Computed values

YSrSb (I4/mmm)
functional: r2SCAN+rVV10
cell volume per atom: 33.1 Å^3/atom

NbBO4 (I41/amd)
functional: the Bethe-Salpeter equation (on r2SCAN's bands)
BSE binding energy of the lowest singlet exciton: 0.525 eV
energy offset ΔE of the lowest optically bright exciton from the lowest singlet state: 0.000 meV
first bright exciton's total oscillator strength: 0.40 per nm³
E(S1) − E(T1): 96.6 meV

Ag6BaAs2 (P4/mmm)
functional: r2SCAN
intraband plasma energy at the r2SCAN level: 4.45 eV
r2SCAN resistivity of a square wire of width 8 nm at 300 K: 48.0 μΩ cm
phonon-limited resistivity at 77 K from the Ziman formula (r2SCAN): 8.49 μΩ cm
r2SCAN phonon-limited TCR at 300 K: 0.339 % per K
Drude relaxation time at 300 K (r2SCAN): 6.7 fs
r2SCAN electrical resistivity anisotropy ratio (max/min): 1.03

K6CdO4 (P63mc)
functional: HSE06
calculated Eg^dir: 3.03 eV

Cu3KS2 (C2/m)
functional: r2SCAN
calculated E_gap: 0.69 eV
expt.: band gap = 1.46 eV (powder, UV-vis absorption)

RhCaSi2 (P2_1/m)
functional: PBEsol
mass per unit volume: 4.66 g/cm^3
density of states at the Fermi level: 0.31 per eV per atom

CsGaSe2O6 (R-3m)
functional: r2SCAN
E_f: -1.41 eV atom⁻¹

PbCaS2 (P4/mmm)
functional: r2SCAN
average electron effective mass: 0.18 m_e

Cd3HgSe4 (C2/m), gap: HSE06, wavelength: 589, thickness: 500
functional: r2SCAN+rVV10 with independent particles and HSE06's gap, at 589 nm
refractive index at 589 nm (for photon energies below the direct gap): 3.22
refractive-index anisotropy Δn at 589 nm (when below the direct energy gap): 1.020

AcNiGe2Si (I4mm)
functional: r2SCAN
mass per unit volume: 7.98 g/cm^3
decomposition energy (negative if stable): 32 meV per atom
E_coh: 4.70 eV atom⁻¹
density of states at the Fermi level: 0.22 per eV per atom

Li4MnZr2Cl12 (Cmmm)
functional: r2SCAN+rVV10
calculated Eg^dir: 0.85 eV

KBi2InO6 (R3)
functional: r2SCAN
static relative permittivity: 20.0

Ir2Hf (P6_3/mmc), wavelength: 450, thickness: 10
functional: PBE
CIELAB chroma C*ab: 3
integrated solar absorptance A_sol of an optically flat surface: 36 %
visible light transmittance of a film 10 nm thick: 11 %
hyperbolic window width ΔE: 0.00 eV
reflectivity difference ΔR between polarisations at λ = 450 nm: 1 points

tetragonal lanthanum oxyfluoride (P4/nmm)
functional: HSE06
calculated E_gap: 6.36 eV

WLiNaO4 (Imma)
functional: r2SCAN
cell volume per atom: 12.2 Å^3/atom

Pb2CaSrTe4 (P4/mmm)
functional: r2SCAN
magnetization M: 0.00 μB per atom

Na3InP2 (P21/c)
functional: r2SCAN, at 300 K with vibrations
phonon-corrected volume V at 300 K from the r2SCAN meta-GGA: 22.45 Å^3/atom
expt.: volume = 22.15 Å³/atom (diffraction)

CsAsS2O8 (P1)
functional: r2SCAN+rVV10
magnetization M: 0.00 μB per atom

GaCaBr3 (R3c)
functional: optB86b-vdW
mass per unit volume: 3.55 g/cm^3

PtCs2C2 (P-3m1)
functional: r2SCAN+rVV10
maximum zone-center phonon frequency without the nonanalytic correction: 1850 cm-1
frequency of the most intense IR-active mode: 555 cm-1
relative contribution of the strongest band to the total infrared intensity: 36 %
IR intensity of the strongest mode: 146 km/mol per formula unit
summed intensity of all IR-active modes per unit volume: 2.84 km/mol per Å³
expt.: highest zone-centre phonon = 1835 cm⁻¹ (powder, Raman)

Lu2O2IBr (R-3m)
functional: rev-vdW-DF2
E_f: -2.83 eV atom⁻¹

Cd3Te3O8Cl2 (P2_12_12)
functional: r2SCAN+D4
min. optical phonon freq. (Γ point): 54 cm-1
highest zone-centre vibrational frequency including the LO shift: 729 cm-1
minimum principal static dielectric constant εs,min: 11.16

YSbTe (P4/nmm)
functional: r2SCAN+rVV10, for the best-conducting or the mean polarisation
lowest plasmon excitation energy (polarization-averaged or polarized along the best-conducting direction): 16.42 eV

TlZr3N (Pm-3m)
functional: r2SCAN+rVV10
mass per unit volume: 8.98 g/cm^3
decomposition energy (negative if stable): 120 meV per atom
E_coh: 5.91 eV atom⁻¹
density of states at the Fermi level: 0.83 per eV per atom